Simulation summary

With DFT-PBE, we obtain for SrSnCO in P3m1 a calculated energy gap of 0.4 eV.

With DFT (LDA), we obtain for GeSi4C4Sn in P3m1 (+1.6% biaxial strain in the (11-20) plane, other dimensions held) a calculated energy gap of 0.0 eV.

Calculations on Cd2TeSe in Cm (+3% uniaxial strain along [010], other dimensions held) with HSE06@PBE yield a calculated energy gap of 1.1 eV.

Calculations on GeSiO4 in C2 (+1.5% uniaxial strain along [001]) with HSE06@PBE yield a calculated energy gap of 6.3 eV.

Calculations on orthorhombic Ge₂SiN₄ in Imma ((001) in-plane biaxial strain of -1%) with DFT-PBE yield a calculated energy gap of 2.3 eV.

Calculations on orthorhombic silver copper sulfide (AgCuS) in Cmcm (at a pressure of 10 GPa) with WC yield a calculated energy gap of 0.0 eV. In experiments on AgCuS (room-temperature orthorhombic (beta), Cmc21) at ambient pressure, the band gap is 1.25 eV (powder, 300 K, diffuse reflectance).

Calculations on Pb2SSe in R-3m (started as R-3m) with DFT (r2SCAN) yield a calculated energy gap of 0.7 eV. As measured, PbS0.5Se0.5 (alloy, Fm-3m) has a band gap of 0.33 eV (300 K).

Calculations on tetragonal AlInScN₃ in I4mm with DFT-PBEsol yield a calculated energy gap of 0.8 eV.

With DFT (r2SCAN), we obtain for rhombohedral Ru₄GeSi₃ in R3 (uniaxial [0001] strain of +0.75%) a calculated energy gap of 0.3 eV.

Calculations on Ti2TaNbO8 in Pm with DFT-PBEsol yield a calculated energy gap of 0.0 eV.

With PBE+U, we obtain for cubic titania (TiO₂) in Fd-3m a calculated energy gap of 3.5 eV. Measurements on TiO2 (phase not stated) find a band gap of 3.2 eV.

Calculations on monoclinic BaPCl in Cc ((001) in-plane biaxial strain of -3%, no out-of-plane cell relaxation) with HSE06@PBE yield a calculated energy gap of 1.6 eV.